Computed values

When ordered Mg0.75Zn0.25O (P3m1, trigonal) (+2% [0001] uniaxial strain, lateral dimensions fixed) is calculated with r²SCAN, the energy relative to the unstrained cell is 3.051 meV/atom and the uniaxial stress, positive in tension is 4.411 GPa. In experiments on TiIr (P4/mmm), the volume is 14.74 Å³/atom (diffraction). We ran optB88-vdW on TiIr intermetallic (Pnma, orthorhombic) and found that its volume is 15 Å³/atom. When the copper gold aluminum sulfide CuAuAl2S4 (I-4, tetragonal) is calculated with PBEsol+U, the hole mass (harmonic mean over directions) is 0.788 m_e and the highest zone-centre vibration of the computed cell is 450.6 cm⁻¹. We ran AM05 on In4Al2AsPSb4 (C2, monoclinic) (remark: doubtful: it includes the strain energy of another functional's geometry) and found that its formation energy is -0.1 eV/atom. We ran HSE06 on Mo2IrNi intermetallic (P4/mmm, tetragonal) (remark: doubtful: it includes the strain energy of another functional's geometry) and found that its formation energy is -0.1 eV/atom. When VWRhAu (Pmmm) is calculated with HSE06, the formation energy is 0.0 eV/atom. When the gallium tantalum niobium oxide Ga2TaNbO8 (P2, monoclinic) is calculated with r²SCAN, the static dielectric constant is 23. When Bi6S2Se2Te5 (C2/m) is calculated with r²SCAN, the computed band gap is 0.8 eV. When the zirconium iridium antimonide ZrIrSb (F-43m, cubic) is calculated with GGA-PBEsol, the hole mass (harmonic mean over directions) is 0.361 m_e, the shear modulus (Hill average) is 75.05 GPa, the Young's modulus (Hill average) is 195.5 GPa, the elastic constant C11 is 259.4 GPa and the elastic constant C12 is 118.2 GPa. We ran GGA-PBEsol on Mg2Ni3As (R-3m) and found that its resistivity times mean free path, ρλ (in the basal plane) is 17.77 10⁻¹⁶ Ω m², its resistivity times mean free path, ρλ (along c) is 6.203 10⁻¹⁶ Ω m², its Poisson's ratio (Hill average) is 0.276, its longitudinal speed of sound in a polycrystal is 6.014 km/s, its transverse speed of sound in a polycrystal is 3.344 km/s and its elastic Debye temperature is 467.5 K. We ran GGA-PBEsol on the barium strontium oxide BaSr2O3 (Immm, orthorhombic) (remark: doubtful) and found that its hole mass (harmonic mean over directions) is 0.903 m_e. We ran GGA-PBEsol on α-CdP2 (-0.5% [010] uniaxial strain) and found that its static dielectric constant is 12. When ordered HgSe0.8Te0.2 (R3m, rhombohedral) is calculated with SevenNet-0 (machine-learned potential), the formation energy is -0.2 eV/atom. When W2Si3C5 (R3m) is calculated with PET-OMAD-S (machine-learned potential), the shear modulus (Hill average) is 92.78 GPa, the Young's modulus (Hill average) is 245.2 GPa, the elastic constant C11 is 367.9 GPa, the elastic constant C12 is 142.0 GPa, the elastic constant C13 is 141.8 GPa and the elastic constant C33 is 492.3 GPa. We ran r²SCAN on defect chalcopyrite MnGa2Se4 (biaxially strained by -3.6% in the (001) plane, cell otherwise fixed) and found that its lowest optical phonon at the zone centre (negative if imaginary) is 74.86 cm⁻¹. When InAlBAs3 (Cm) is calculated with PBE0, the computed smallest direct gap is 1.854 eV. We ran GGA-PBEsol on the scandium cobalt carbide ScCoC2 (Amm2, orthorhombic) and found that its formation energy is -0.4 eV/atom. We ran GGA-PBEsol on Pb4CdS3Se2 (I4mm, tetragonal) (remark: doubtful: differences from other cells or methods may come from unequal k-meshes, smearings or other settings) and found that its lowest optical phonon at the zone centre (negative if imaginary) is 10.38 cm⁻¹. When In4P2AsSb (I-42m, tetragonal) is calculated with r2SCAN+rVV10, the hole mass (harmonic mean over directions) is 0.080 m_e. We ran r²SCAN on In4Co4BiSb3 (P-43m) (+2% uniaxial strain along [110]) (remark: without LO-TO splitting) and found that its highest zone-center phonon frequency is 195 cm-1. When In3Ga2P3As2 (Imm2) (-1% biaxial strain in the (001) plane) is calculated with r²SCAN, the energy relative to the unstrained cell is 1.617 meV/atom and the mean in-plane stress, positive in tension is -1.070 GPa. We ran AM05 on the scandium gallium aluminum nitride ScGaAl2N4 (P-42m, tetragonal) and found that its volume is 12 Å³/atom. When Ta3Li2 intermetallic (I4/mmm, tetragonal) is calculated with r²SCAN, the formation energy is 0.4 eV/atom. When AgH2N (P-42_1m, tetragonal) is calculated with HSEsol, the computed smallest direct gap is 1.244 eV.